orthorhombic LaInO3 [Pnma] by r2SCANh → E_form -2.82 eV atom⁻¹
YNiGe3 [Cmmm] by HSE06+D3 → a-axis length 3.989 angstrom, b-axis length 21.278 angstrom, c 3.996 angstrom; vs measured: a = 4.054, b = 21.52, c = 4.062 Å (orthorhombic SmNiGe3-type, 300 K, Cmmm setting, powder x-ray diffraction with Si reference, on the paper's own axes)
kieserite-type FeSO4·H2O by rev-vdW-DF2 → Fe spin magnetic moment ms 3.33 μB
La3Si2 [No. 127] by SCAN → volume per atom 28.1 A^3/atom
B2 YIr by revPBE → magnetic moment 0.00 μ_B/atom
chalcopyrite AgGaS2 by HSEsol → computed minimum direct energy gap 2.18 eV; vs measured: band gap = 2.6 eV
CaSnO3 [Pnma] by HSEsol → computed minimum direct energy gap 4.50 eV
orthorhombic PrScO3 by MS2 → a-axis length 5.782 angstrom, b-axis length 8.046 angstrom, c 5.596 angstrom; vs measured: a = 5.78, b = 8.025, c = 5.608 Å (298 K, diffraction, on the paper's own axes)
RbOs2O6 [No. 227] by rVV10 → Os spin magnetic moment ms 0.00 μB
monoclinic double perovskite Sr2YNbO6 by PBE+D3 → static dielectric constant ε0 33.2; vs measured: static permittivity = 32 (ceramic, microwave frequency)
InI [No. 63] by B3LYP (remark: it relaxed far from the starting structure; of the electrons alone, at long wavelengths) → refractive index n 1.80, Δn 0.532
monazite-type SrCrO4 by revPBE+D3 → E_form -2.36 eV atom⁻¹; vs measured: formation enthalpy = -1435 kJ/mol (monoclinic)
CsBiGeS4 [No. 14] by HSE06 → E_form -0.71 eV atom⁻¹
Li2EuGeS4 [No. 121] by rev-vdW-DF2 → E_form -1.31 eV atom⁻¹
Na2ZnGe2S6 [No. 9] by BLYP (remark: it relaxed far from the starting structure) → computed band-gap energy 1.88 eV; vs measured: band gap = 3.25 eV
rock-salt RbF [No. 225] by LAK → speed of sound for longitudinal waves 3.82 km s⁻¹, shear wave velocity 2.03 km s⁻¹, Debye temperature θD 233 K; vs measured: longitudinal speed of sound = 3.42 km/s (rock salt, polycrystal), transverse speed of sound = 1.828 km/s (rock salt, 295 K, Hill average of single-crystal constants, ultrasonic pulse), Debye temperature = 215.1 K (rock salt, single crystal, 295 K, from elastic constants, Hill average of room-temperature elastic constants, ultrasonic pulse)